Simulation summary

We ran PET-OMat-S (machine-learned potential) on AlGaInAs2Sb in Pmn21 (periodic 2/2 multilayer) and found that its bulk modulus is 51 GPa.

When a sheet of MoSTe (double layer, interlayer rotation 180°, S at the Mo top site) is calculated with PBE+D3(BJ) (remark: doubtful), the ionization potential is 3.33 eV.

We ran DFT-PBEsol on PtFeB2 in Pmc21 and found that its density is 12.45 g/cm³, its mean distance to the nearest neighbour is 1.983 Å, its lattice constant a is 3.182 Å, its lattice constant b is 4.110 Å, its lattice constant c is 5.561 Å and its mean distance from Pt to its 7 nearest neighbours is 2.265 Å.

We ran PET-OMAD-S+D3(BJ) (machine-learned potential) on a sheet of MoSSe (bilayer, parallel stacking, Se over S) and found that its binding energy of the two layers is 0.599 J/m².

When NbKO3 in P4mm is calculated with HSE06@PBE, the calculated band gap is 3.46 eV.

We ran DFT-PBE on a sheet of FeI2 and found that its calculated band gap is 0.00 eV.

When a sheet of GeC (bilayer, 0° twist, C atop C) is calculated with DFT (LDA), the electron affinity is 3.35 eV.

We ran DFT-PBE on Co3Mn in Pmm2 (remark: doubtful) and found that its net moment is 0.43 μB per atom. Experiment gives Co0.75Mn0.25 (alloy, Fm-3m) a saturation moment per atom of 0.5 μB (magnetisation).